formula  symmetry  system  functional  remark  result  lab value
Ga27As25N2  P1  -  r2SCAN  -  crystallographic density Dx 5.37 g/cm3; decomposition energy ΔEd (compound minus competing phases) 58 meV per atom; cohesive energy per atom 3.34 eV/atom  -
RuSi3  Cmce  -  r2SCAN  -  crystallographic density Dx 5.10 g/cm3; decomposition energy ΔEd (compound minus competing phases) 244 meV per atom; cohesive energy per atom 5.26 eV/atom; DOS at EF 0.35 per eV per atom  -
Ga  No. 71  -  the learned potential PET-MAD, at its own relaxed structure and not DFT's  -  mean atomic volume of the MLFF-optimized structure 19.97 Å³ per atom; ML-potential energy of formation for structures optimised with the same potential 0.015 eV/atom; energy relative to competing phases from a machine-learning potential at its own optimized geometries 15 meV per atom  Ga (Cmcm): volume 18.68 Å³/atom (257 K, diffraction)
Hf2GaO4  No. 14  -  r2SCAN  -  enthalpy of formation -3.15 eV/atom  -
AlCdGeAs3  No. 5  -  r2SCAN+rVV10  -  cell volume per atom 24.1 Å³ per atom  -
tetragonal BiLaOS2  -  (0 0 1) surface  r2SCAN+rVV10  -  IP 5.31 eV  -
HfZn2O4  No. 7  -  r2SCAN  -  theoretical electronic band gap 1.80 eV  -
ZnB4Sb3  No. 63  -  r2SCAN+rVV10  -  crystallographic density Dx 6.00 g/cm3; decomposition energy ΔEd (compound minus competing phases) 280 meV per atom; cohesive energy per atom 4.15 eV/atom; DOS at EF 0.30 per eV per atom  -
HgReCl6  R-3  (01-12) surface  r2SCAN+rVV10  -  IP 6.87 eV  -
SbSiTe4  C2/m  -  r2SCAN+rVV10  -  crystallographic density Dx 5.52 g/cm3; decomposition energy ΔEd (compound minus competing phases) 77 meV per atom; cohesive energy per atom 2.98 eV/atom; DOS at EF 0.18 per eV per atom  -
CsPbBi  C2221  -  HSE06  -  theoretical electronic band gap 1.30 eV  -
CrSrN2  No. 122  -  r2SCAN  not an altermagnet  maximum spin polarization of the current over all directions 0.00 %; largest altermagnetic band splitting 0.00 eV; mean altermagnetic band splitting 0.000 eV  -
Fe3Sc2GaO9  P-3c1  -  r2SCAN+U  -  magnetic moment 0.00 Bohr magnetons per atom  -
KSrBe2B2O6F  No. 176  -  diffusion Monte Carlo on cohesion (with LDA's fixed nodes, against r2SCAN)  -  diffusion Monte Carlo correction to the cohesive energy -0.12 eV/atom  -
Cu4Li2Na4SiTe7  No. 20  -  HSEsol  -  crystallographic density Dx 5.00 g/cm3; decomposition energy ΔEd (compound minus competing phases) 51 meV per atom  -
GaMoO4  I41md  -  r2SCAN+U  -  bulk modulus 221 GPa  -